Simulation summary

* Rb₃IrO₄ [I4/mmm]: TM (remark: doubtful: it includes the strain energy of another functional's geometry) formation energy -1.3 eV/atom
* Sn₂PtSe₆ [R3̄], two-dimensional crystal, 1 layer: DFT (LDA) formation energy -0.3 eV/atom
* Sn₃PtS₈ [P3̄m1]: DFT (LDA) (remark: doubtful: it includes the strain energy of another functional's geometry) formation energy -0.5 eV/atom
* PdSeI2 [P-1]: SCAN+rVV10 (remark: doubtful: it includes the strain energy of another functional's geometry) formation energy -0.4 eV/atom
* Zn₄SeTe₃ [P3m1]: vdW-DF-cx formation energy -0.4 eV/atom
* InSnI3 [C2/m]: SOGGA (remark: doubtful: it includes the strain energy of another functional's geometry) formation energy -0.6 eV/atom
* WC-type HfS [P6̄m2]: DFT (r2SCAN) formation energy -1.7 eV/atom
* rhombohedral KNbO₃: mBEEF formation energy -2.8 eV/atom; vs experimental value: KNbO3 (orthorhombic perovskite, Amm2): formation enthalpy -1336 kJ/mol (powder, 298 K, oxide melt solution calorimetry with thermochemical cycle)
* NbAuSe2 [P63/mmc]: r2SCAN+SOC (remark: doubtful: it includes the strain energy of another functional's geometry) formation energy -0.7 eV/atom
* CaGa₄O₇ [C2/c]: DFT (LDA) formation energy -2.5 eV/atom
* CoSe [R3̄m], two-dimensional crystal, 1 layer: rVV10 formation energy -0.1 eV/atom
* ScHfTi₂Sb₂ [I4mm]: hybrid DFT (HSE06) (remark: doubtful: it includes the strain energy of another functional's geometry) formation energy -0.7 eV/atom